dysprosium nickel arsenide (DyNi₄As₃) in P4/mmm was studied in r2SCAN meta-GGA, where its enthalpy of formation equals -0.6 eV per atom.
Within r2SCAN meta-GGA, the (101̄0) surface plane of hafnium nickel antimonide (Hf₆NiSb₂) in P6̄2m (ISPIN = 1) is found to have an E_surf of 1.7 J m⁻².
Within HSE06 hybrid DFT, zinc tin bismuth arsenide (ZnSnBiAs) in Cc (remark: without spin-orbit coupling) is found to have a calculated band gap Eg of 0.1 eV.
Measurements on Zn2PN3 (Cmc21) find a band gap of 3.8 eV (powder, 295 K, diffuse reflectance). Zn2PN3 in Cmc21 was studied in G0W0 with spin-orbit coupling, where its calculated band gap Eg equals 4.5 eV.
The (112̄0) surface plane of ZnInAsSe in R3m was studied in r2SCAN+rVV10, where its E_surf equals 0.6 J m⁻².
The (112̄1) surface plane of titanium manganese germanide (TiMnGe) in P6̄2m was studied in r2SCAN meta-GGA, where its E_surf equals 1.7 J m⁻².
Within r2SCAN with independent particles and HSE06's gap, copper indium telluride (CuIn₅Te₈) in C2 (gap: HSE06, wavelength: 589, thickness: 500) is found to have a difference in optical absorption threshold between polarizations of 0.57 eV, an α(589 nm) of 15.83 per μm, a maximum theoretical power conversion efficiency (PCE) of a solar absorber layer 500 nm thick of 23.2 % and an independent-particle electronic dielectric constant of 9.40.
Within r2SCAN meta-GGA, the Hf-V-Tc compound HfVTc in Imma is found to have a K0 of 204 GPa.